NaLiS<sub>2</sub> (No. 156), +1.5% biaxial strain in the (0001) plane / PBEsol+D3 / volume 18.9 Å³ per atom
HfSi<sub>3</sub>O<sub>8</sub> (No. 115), at 12 GPa / RPBE / volume 9.8 Å³ per atom
ZnTe (No. 216) / rSCAN / volume 28.6 Å³ per atom [measured: volume 28.22 Å³/atom (diffraction)]
Dy<sub>6</sub>Ni<sub>13</sub>Zn<sub>4</sub> (No. 229) / DFT (PBE) / volume 15.5 Å³ per atom
SiGe<sub>5</sub>N<sub>8</sub> (No. 6), -0.75% uniaxial strain along [001] / r2SCAN+D3(BJ)-ATM / volume 11.9 Å³ per atom
SnCSi<sub>6</sub> (No. 111), +0.75% uniaxial strain along [001] / RPBE / volume 19.4 Å³ per atom
Si (No. 12), +3.6% uniaxial strain along [100] / r2SCAN meta-GGA / volume 21.5 Å³ per atom [measured: unstrained Si (Fd-3m): volume 20.02 Å³/atom (298 K, diffraction)]
RuCoNiAl (F-43m) / DFT (PBEsol) / volume 11.8 Å³ per atom
Ba<sub>2</sub>SnTaO<sub>6</sub> (No. 123) / MACE-MPA-0 (machine-learned potential) / volume 15.0 Å³ per atom
PtPdSi<sub>2</sub> (No. 11), -3% biaxial strain in the (010) plane / r2SCAN meta-GGA / volume 14.5 Å³ per atom
B11 ZrAg (No. 129), -1% biaxial strain in the (100) plane / r2SCAN meta-GGA / volume 19.8 Å³ per atom [measured: unstrained ZrAg (P4/nmm): volume 19.85 Å³/atom (diffraction)]
CaZn<sub>2</sub> (No. 74), at 3 GPa / PET-MAD-S 1.6 (machine-learned potential) / volume 19.4 Å³ per atom
SnZrNb2S8 (P3m1), -1.6% biaxial strain in the (0001) plane / PBE+D3(BJ) / volume 19.7 Å³ per atom
TiNbVSi<sub>6</sub> (No. 3) / PET-OMat-S (machine-learned potential) / volume 13.9 Å³ per atom
Zn5Sn (R32) / PET-MAD-S 1.6 (machine-learned potential) / volume 17.7 Å³ per atom
NaLiGa<sub>2</sub>Te<sub>4</sub> (No. 113) / PET-MAD-S 1.6 (machine-learned potential) (remark: doubtful: it relaxed to a cell whose proportions differ from the given one's by over 8%) / volume 32.4 Å³ per atom
La<sub>3</sub>Ni<sub>2</sub>Ge<sub>3</sub> (No. 63) / DFT (PBE) / volume 22.1 Å³ per atom
InGa<sub>3</sub>Se<sub>2</sub>S<sub>2</sub> (No. 156), at 3 GPa / PBE+D3(BJ) / volume 22.5 Å³ per atom
RuNiSi (No. 216) / DFT (PBE) / volume 14.0 Å³ per atom
HfZrTaO6 (P3m1) / MACE-MPA-0 (machine-learned potential) / volume 10.9 Å³ per atom
YAlInN<sub>3</sub> (No. 156) / r2SCAN meta-GGA / volume 11.9 Å³ per atom
cooperite (PtS), +1.5% biaxial strain in the (100) plane / MACE-MPA-0 (machine-learned potential) / volume 19.3 Å³ per atom [measured: unstrained PtS (P42/mmc): volume 18.36 Å³/atom (diffraction)]
GeWO<sub>5</sub> (No. 107) / MACE-MPA-0 (machine-learned potential) / volume 16.7 Å³ per atom
NbWSSe<sub>3</sub> (No. 156), -1% biaxial strain in the (0001) plane / r2SCAN+D3(BJ) / volume 20.3 Å³ per atom